Zr2MoGe2 (P4/mbm, No. 127) was studied in PBEsol, where its ν (Hill average) equals 0.257. Within HSE06, TaFeIrNi (Pmmm, No. 47) (remark: doubtful: it includes the strain energy of another functional's geometry) is found to have a ΔHf of -0.37 eV/atom. γ-MnS (P63mc) (at 1 GPa) was studied in r²SCAN (remark: not the ground state), where its highest spin magnetic moment among all atomic sites equals 4.372 μ_B. In the lab, MnS (wurtzite, P63mc) at ambient pressure shows an ordered moment of 5 μB (for Mn). Within r²SCAN, rocksalt ZnS (-1.6% equibiaxial strain in (001)) is found to have a volumetric mass density of 5.071 g/cm³, an average nearest-neighbor distance ⟨dNN⟩ of 2.491 angstrom, a smallest first-neighbour distance of zinc of 2.491 angstrom, a longest Zn–neighbour distance in the first coordination sphere of 2.571 angstrom and a (001) out-of-plane strain of 1.531 %. Experiment gives unstrained ZnS (phase not stated) a density of 4.06 g/cm³ (single crystal, synthetic). In3GaNAs3 (R3m, No. 160) (at 4 GPa) was studied in HSE06, where its calculated electronic band gap equals 0.00 eV. Within rev-vdW-DF2, In4Ga2Se5S (P3m1, No. 156) (under uniaxial strain of -1.2% in the [1-100] direction) is found to have a cell volume per atom of 27.4 A^3/atom. L10 NbIr (under uniaxial strain of +1% in the [001] direction) was studied in LDA, where its reflectance at 589 nm equals 60.16 %, its real refractive index (589 nm) equals 4.633, its extinction coefficient at 589 nm equals 3.846, its real refractive index (193 nm) equals 1.167 and its extinction coefficient at 193 nm equals 2.650. Sr2Zn3Al5 (P-4m2, No. 115) (-1.5% equibiaxial strain in (110)) was studied in r²SCAN, where its cell volume per atom equals 20.6 A^3/atom. Within rMS-RPBEl, Au2SnBi (R-3m, No. 166) is found to have a near-Fermi-level density of states (DOS, window half-width ≈ 0.2 eV) of 0.420 states/eV per atom and an average Fermi velocity of 10.63 10⁵ m/s. Within optB88-vdW, beta-cristobalite SiO2 (I-42d, No. 122) (+1.2% equibiaxial strain in (100)) is found to have a harmonic mean of the directional hole effective masses of 2.442 m_0. Cu4ReTe3Se (Cm, No. 8) was studied in PBEsol, where its mean bond length between the Re site and its 10 nearest neighbours equals 2.722 angstrom. Pb7S3Se3Te (R3m, No. 160) (+2% equibiaxial strain in (0001)) was studied in PBEsol, where its cell volume per atom equals 28.3 A^3/atom. Within HSE06+D3, Te2I (C2/m, No. 12) is found to have a cell volume per atom of 39.4 A^3/atom. In experiments on Te2I (Pnma), the volume is 35.98 Å³/atom (diffraction). chalcopyrite MgGeAs2 (+1.2% equibiaxial strain in (100)) was studied in HSE06, where its cell volume per atom equals 24.9 A^3/atom. Within PBEsol, Hf2MoCo6Al3 (P4/mmm) (on the lattice of Ti2MoCo6Al3) is found to have an average nearest-neighbor distance ⟨dNN⟩ of 2.458 angstrom and a mean bond length between the Hf site and its 8 nearest neighbours of 2.593 angstrom. Pt2Ni3CuAl6 (Amm2) was studied in PBEsol, where its cell volume per atom equals 12.8 A^3/atom.